First-principles data

compound & symmetry & case & functional & result & measured \\
\hline
CdNiF5 & P-1 & - & r²SCAN+U & volume 13.1 Å^3/atom & - \\
Rb2MgO2 & Ibam, #72 & - & r²SCAN+rVV10 & formation energy from the elements -1.88 eV atom⁻¹ & - \\
copper manganese antimonide & P4/nmm, #129 & - & PBE & ρ_calc 8.20 g cm⁻³; E_hull (compound itself excluded from the hull) 30 meV atom⁻¹; cohesion energy 3.35 eV atom⁻¹; DOS at the Fermi level 0.48 per eV per atom & - \\
LuIrS3 & Pnma, #62 & - & r²SCAN+rVV10 & magnetization M 0.00 μB/atom & - \\
ordered K1.25Na0.75O & Amm2, #38 & - & HSE06 & formation energy from the elements -1.00 eV atom⁻¹ & - \\
protactinium tetrabromide & I41/amd, #141 & - & r2SCAN & formation energy from the elements -1.72 eV atom⁻¹ & formation enthalpy = -824 kJ/mol, or -1.708 eV/atom (298 K) \\
CrMoF6 & P321, #150 & - & r²SCAN+U & magnetization M 0.00 μB/atom & - \\
Cs2CrF4 & P4/mmm, #123 & transition: Néel & r²SCAN+U fit to orders & Weiss constant from a fit to ordered spin states -220 K; spin-wave bandwidth (total-energy mapping method) 26 meV; spin-wave velocity (total-energy mapping) 15.3 km/s & - \\
Cr4Ti4N7 & P4/mmm & - & r2SCAN & formation energy from the elements -1.32 eV atom⁻¹ & - \\
Ba2BiScO6 & Fm-3m, #225 & - & r²SCANh & formation energy from the elements -2.68 eV atom⁻¹ & - \\
HfMnSb2 & P-3m1, #164 & - & r2SCAN & maximum on-site magnetic moment 4.07 μB; saturation magnetization 0.53 T; modulus of the electron spin polarization P(EF) 9 %; energy of the lowest non-ferromagnetic order relative to the ferromagnetic state 18 meV per magnetic atom & - \\
Pb4O(BO3)(PO4) & P21/c, #14 & - & r²SCAN+rVV10 & volume 14.9 Å^3/atom & volume = 15.17 Å³/atom (296 K, diffraction) \\
Ca2Pt2In & Immm, #71 & - & r2SCAN & ρ_calc 8.62 g cm⁻³; E_hull (compound itself excluded from the hull) 21 meV atom⁻¹; cohesion energy 4.55 eV atom⁻¹; DOS at the Fermi level 0.43 per eV per atom & - \\
YbOsB4 & Cmmm, #65 & - & r2SCAN & bulk modulus B0 235 GPa & - \\
TaNbS2 & P-6m2 & - & r2SCAN & volume 15.5 Å^3/atom & - \\
Zr2N2Te & I4/mmm, #139 & - & r²SCAN+rVV10 & calculated smallest valence-to-conduction band separation at the same k-point 1.44 eV & - \\
LiAgF5 & P4/n & - & r2SCAN & volume 12.7 Å^3/atom & - \\
Mg2InO2(BO3) & P2/m & - & r2SCAN & magnetization M 0.00 μB/atom & - \\
Sc6NiSi2 & I4/mcm, #140 & - & PBE & ρ_calc 3.54 g cm⁻³; E_hull (compound itself excluded from the hull) 111 meV atom⁻¹; cohesion energy 4.76 eV atom⁻¹; DOS at the Fermi level 1.75 per eV per atom & - \\
BaLu2MgO5 & Immm, #71 & - & GW (G₀W₀@r²SCAN) & calculated Eg 4.94 eV & - \\
Fe2O(AsO4) & I41/amd, #141 & - & r²SCANh & magnetization M 0.00 μB/atom & - \\
Li5Ni13O18 & I41/amd & - & r²SCAN+U & volume 8.7 Å^3/atom & - \\
LaScSe3 & Pnma, #62 & - & HSE06 with spin-orbit coupling & calculated Eg 2.13 eV & - \\
Pt6Al2Si & P-62m, #189 & - & r2SCAN & calculated Eg 0.00 eV & - \\